DFT results

With DFT-HSE06, we obtain for HgCd₃Se₂Te₂ in R3m (-1% equibiaxial strain in (10-10)) a calculated Eg of 0.62 eV.
Calculations on PbSrCrSnO₆ in F-43m with SCAN yield a calculated Eg of 0.00 eV.
With PBE0, we obtain for Li₂CaPbCl₆ in R3 (-3% [0001] uniaxial strain) a calculated Eg of 5.81 eV.
With HSE06+D3, we obtain for C₃H₁₂AlN in R3m a calculated Eg of 6.71 eV.
Calculations on LiGaSTe in P3m1 with DFT (LDA) yield a calculated Eg of 0.00 eV.
Calculations on W3TiC2Ge2 in P3m1 with DFT-HSE06 yield a calculated Eg of 0.00 eV.
With r²SCAN+rVV10, we obtain for HfZrMoSe₆ in P312 a calculated Eg of 0.00 eV.
With DFT-PBEsol, we obtain for L12 Fe3Pt in Pm-3m (spins up-up-down) a calculated Eg of 0.00 eV.
With TASK, we obtain for YGaN₂ in P-3m1 a calculated Eg of 1.23 eV.
With DFT-r2SCAN, we obtain for Hf₃Zr₃PtSb₂ in P-62m (+2% equibiaxial strain in (0001)) a calculated Eg of 0.00 eV.
Calculations on AlGa₃P₂As₂ in Cm (at 1 GPa) with HSE06@PBE yield a calculated Eg of 1.97 eV.
Calculations on PBr₂ in P-1 with GLLB-SC yield a calculated Eg of 3.29 eV.
With evGW@r²SCAN, we obtain for HgI in I4/mmm a calculated Eg of 3.32 eV. Experiment gives it a band gap of 2.37 eV (at 300 K, by optical absorption, on a single crystal).
With HISS, we obtain for La₄Zn₄Al₃In in Pm (-2.25% [100] uniaxial strain) a calculated Eg of 0.00 eV.
Calculations on Zr₂Ti₂Ag in Cmmm with optB88-vdW yield a calculated Eg of 0.00 eV.
With PBE0, we obtain for Sr₄Hf₃O₁₀ in I4/mmm a calculated Eg of 5.99 eV.